Calculated properties

1. YAc3Te6 (space group R-3c): HSE06 computed energy band gap 1.6 eV
2. AcAg2BS4 (space group I-42m): GGA-PBE volume 20 Å³/atom
3. NaNbTe2 (space group P6_3/mmc): r2SCAN+rVV10 density 6.15 g/cm3, signed distance to the hull of all other phases (positive above) -1 meV atom⁻¹, crystal binding energy relative to isolated atoms 3.99 eV per atom
4. MgB2Se4 (space group I-4): r2SCAN+rVV10 E_f -0.5 eV per atom
5. Ba2Bi2O2Te3 (space group C2/m): HSE06 computed energy band gap 1.7 eV
6. HfAu2 (space group I4/mmm), non-spin-polarized: r²SCAN volume 18 Å³/atom
7. U4W2Co9B4 (space group P6/mmm): r²SCAN volume 12 Å³/atom
8. TlSbSe2 (space group Pm): r2SCAN+rVV10 volume 29 Å³/atom [measured: TlSbSe2 (Cmmm): volume = 28.21 Å³/atom (diffraction)]